Simulation summary

Al<sub>2</sub>Ga<sub>2</sub>ScN<sub>5</sub> (R3m) by DFT-HSE06 => theoretical smallest direct gap 3.796 eV
PbHfSe3 (P-1) by AM05 => theoretical smallest direct gap 0.534 eV
AgSc<sub>2</sub>P<sub>2</sub>O (C2/m), on the lattice of La2AgP2O by DFT-HSE06 => theoretical smallest direct gap 1.040 eV
Al<sub>7</sub>P<sub>5</sub>Sb<sub>2</sub> (R3m) by HISS => theoretical smallest direct gap 1.813 eV, hole conductivity effective mass (directional harmonic mean) 0.294 m_e
Sc4In3N7 (R3m) by DFT-HSE06 => theoretical smallest direct gap 2.481 eV, hole conductivity effective mass (directional harmonic mean) 0.415 m_e
VGaBa<sub>2</sub>O<sub>6</sub> (Fm-3m) by DSH => theoretical smallest direct gap 3.650 eV
TaAlBa<sub>2</sub>O<sub>6</sub> (Fm-3m) by DD-RSH-CAM => theoretical smallest direct gap 6.478 eV
Zn<sub>4</sub>CdSeTe<sub>4</sub> (R3m), +2.4% biaxial strain in the (10-10) plane by DFT-PBEsol (remark: doubtful: the gap is so narrow that the bands may be crossed or inverted) => theoretical smallest direct gap 0.131 eV
PbBrI (R-3m) by rVV10 => theoretical smallest direct gap 1.868 eV
ceria (CeO<sub>2</sub>), +1.5% biaxial strain in the (111) plane, other dimensions held by optPBE-vdW => theoretical smallest direct gap 1.788 eV; vs measured: unstrained CeO2 (cubic fluorite, Fm-3m): smallest direct gap 3.27 eV (powder, UV-vis absorption)
Zn<sub>4</sub>Cd<sub>3</sub>O<sub>7</sub> (R3m) by GW (G0W0@r2SCAN) => theoretical smallest direct gap 0.713 eV
HfZrBa<sub>2</sub>O<sub>6</sub> (Fm-3m) by GW (G0W0@r2SCAN) => theoretical smallest direct gap 5.062 eV
BiLaO<sub>2</sub>I<sub>2</sub> (P4mm) by r2SCAN+D3(BJ) => theoretical smallest direct gap 2.328 eV
SnCaSe<sub>3</sub> (Pnma) by DD-PBE0 => theoretical smallest direct gap 0.728 eV
1T-HfS<sub>2</sub> (P-3m1) by GW (G0W0@r2SCAN) => theoretical smallest direct gap 3.059 eV
SiSe<sub>2</sub> (Ibam), at 4 GPa by revPBE0 => theoretical smallest direct gap 3.469 eV
AuInO<sub>2</sub> (P6<sub>3</sub>/mmc) by DFT-HSE06 => theoretical smallest direct gap 2.495 eV
monoclinic Mo<sub>2</sub>HfO<sub>8</sub> (C2/c) by DFT-HSE06 => theoretical smallest direct gap 4.557 eV
CdMgTe<sub>2</sub> (P-4m2), +1.5% biaxial strain in the (001) plane by DFT-PBEsol => theoretical smallest direct gap 1.351 eV
Hf<sub>3</sub>TeSe<sub>8</sub> (R-3m) by rVV10 => theoretical smallest direct gap 0.800 eV
TaAgO<sub>3</sub> (C2/m), +1.6% biaxial strain in the (010) plane by HISS => theoretical smallest direct gap 3.926 eV
Al<sub>7</sub>NP<sub>6</sub> (I-4m2) by DFT-HSE06 => theoretical smallest direct gap 2.216 eV
TiBaF<sub>6</sub> (R-3m) by DFT-HSE06 => theoretical smallest direct gap 6.841 eV
Y<sub>2</sub>CN<sub>2</sub>O<sub>2</sub> (P6<sub>3</sub>/mmc), +2.25% uniaxial strain along [0001] by rev-vdW-DF2 => theoretical smallest direct gap 3.855 eV